formula; space group; system; theory; remark; result; experiment
SnSi2Ge3; Cm; (001) plane strained biaxially by -1%; HSE; -; theoretical band gap 0.74 eV; -
Ni9InSb2; P-3m1; -; SOGGA11; -; atomic volume 13.9 Å3/atom; -
Y3AgO6; P2/m; in the unit cell of La3AgO6; DD-PBE0+SOC; -; theoretical lowest direct band-gap energy E_dir 2.377 eV; -
InSiO3; P-31m; -; r²SCAN; -; atomic volume 13.5 Å3/atom; -
Si4GeSn3; Cm; -; GGA-PBEsol; -; lowest q = 0 optical phonon frequency ν_opt (minus sign if imaginary) 50.27 cm^-1; -
ZrAlGe; P-62m; -; OFR2; -; D(E) averaged from about 0.2 eV below to about 0.2 eV above E_F 0.643 states/eV per atom; -
delafossite silver aluminium oxide; R-3m; (10-10) plane strained biaxially by +2.4%; r²SCAN+D4; -; theoretical lowest direct band-gap energy E_dir 2.934 eV; -
Mn2RhB2; Cmmm; -; r²SCAN; -; magnetic moment per atom 1.33 Bohr magnetons per atom; -
Hf4N; Pm-3m; -; GGA-PBEsol; -; bulk modulus B_0 160 GPa; -
Cd2OS; P3m1; pressure: 1 GPa; HSE; -; atomic volume 20.3 Å3/atom; -
scheelite lutetium vanadate; -; (110) plane strained biaxially by -1%; GGA-PBEsol; -; atomic volume 11.1 Å3/atom; unstrained LuVO4 (I41/amd): volume 12.80 Å³/atom (298 K, diffraction)
Cd2Mn2SeTe3; P3m1; -; GGA-PBEsol; not the ground state; magnetic moment per atom 1.25 Bohr magnetons per atom; -
BaTiF6; R-3m; -; r²SCAN; -; static dielectric constant ε_0 10.5; -
Mg2SSe; R-3m; -; MN12-SX; -; theoretical lowest direct band-gap energy E_dir 4.178 eV; -
trifluorophosphine sulfide; Pmn21; pressure: 1.5 GPa; PBEsol+D3; -; lowest q = 0 optical phonon frequency ν_opt (minus sign if imaginary) 61.60 cm^-1; -
Zn4SeS3Cl4; P1; -; r²SCAN; doubtful; directional harmonic mean hole mass ⟨1/m_h*⟩⁻¹ 1.454 m₀; -